Calculated properties

PBEsol predicts that trigonal MgZnO₂ [P3m1, #156] (+1.5% equibiaxial strain in (0001), other strain components zero) has an ε_s of 8.1.

Measurements on Ba2ScTaO6 (Fm-3m) find a band gap of 4.66 eV (powder, diffuse reflectance). r²SCAN predicts that tetragonal Ba₂ScTaO₆ [P4/mmm, #123] has a computed minimum direct band gap of 1.598 eV.

r²SCAN gives tetragonal ScSi₂NbO₈ [I4̄m2, #119] (remark: doubtful: it includes the strain energy of another functional's geometry) an enthalpy of formation of -3.19 eV/atom.

In experiments on LiAlO2 (P41212), the volume is 10.52 Å³/atom (diffraction). MACE-MPA-0 (machine-learned potential) gives layered alpha-LiAlO₂ a mean atomic volume of 8.3 Å3/atom.

PBEsol gives trigonal Pd₄Au₃Ag₂Cd₃ [P3̄m1, #164] an enthalpy of formation of -0.22 eV/atom.

PBEsol gives a freestanding sheet of Ge₂SSe (uniaxial strain ε_xx = +2%, x ∥ shortest lattice vector) a strain energy E_s of 1.715 meV atom⁻¹ and a σ_2D (uniaxial, tensile positive) of 0.767 N/m.

PBEsol gives tetragonal AgZn [P4/mmm, #123] a D(E) averaged from about 0.2 eV below to about 0.2 eV above E_F of 0.242 states/eV per atom and an average v_F of 14.34 10⁵ m/s.

r²SCAN gives WMoO6 [Pc] (+1.2% shear strain between [001] and [010]) a strain energy E_s of 0.233 meV atom⁻¹ and a τ_shear of 0.459 GPa.

PBEsol predicts that hexagonal TaNbC₂ [P6̄m2, #187] has an enthalpy of formation of -0.44 eV/atom.

PBE gives cubic LiZrPt₂ [Fm3̄m, #225] (under 2 GPa pressure) a D(E) averaged from about 0.2 eV below to about 0.2 eV above E_F of 0.482 states/eV per atom and an average v_F of 7.375 10⁵ m/s.

In the lab, TaC (fcc, Fm-3m) shows a formation enthalpy of -150.7 kJ/mol (298 K). PBEsol gives TaC [P3m1] an enthalpy of formation of -0.03 eV/atom.

PBE0@PBE predicts that hexagonal Sr₃GaN₃ [P6₃/m, #176] has a computed minimum direct band gap of 2.262 eV.

Experimentally, unstrained KCrS2 (R-3m) has an ordered moment of 3.04 μB (for Cr, powder neutron diffraction). LDA (VWN) gives rhombohedral KCrS₂ [R3̄m, #166] (fixed KTiS₂ cell) a highest spin magnetic moment among all atomic sites of 2.876 μB.

rev-vdW-DF2 gives monoclinic Ge₂BiSb₃Te₈ [Pm, #6] ((001) biaxial strain, ε = +2%) a mean atomic volume of 32.2 Å3/atom.

PET-MAD-S 1.6 (machine-learned potential) gives Heusler LiAg₂Sn (remark: without LO-TO splitting) a highest phonon wavenumber at q = 0 (without LO–TO splitting) of 266 cm⁻¹.

r²SCAN predicts that monoclinic Ir₂PtNiGe₄ [Pm, #6] (remark: doubtful: it includes the strain energy of another functional's geometry) has an enthalpy of formation of -0.40 eV/atom.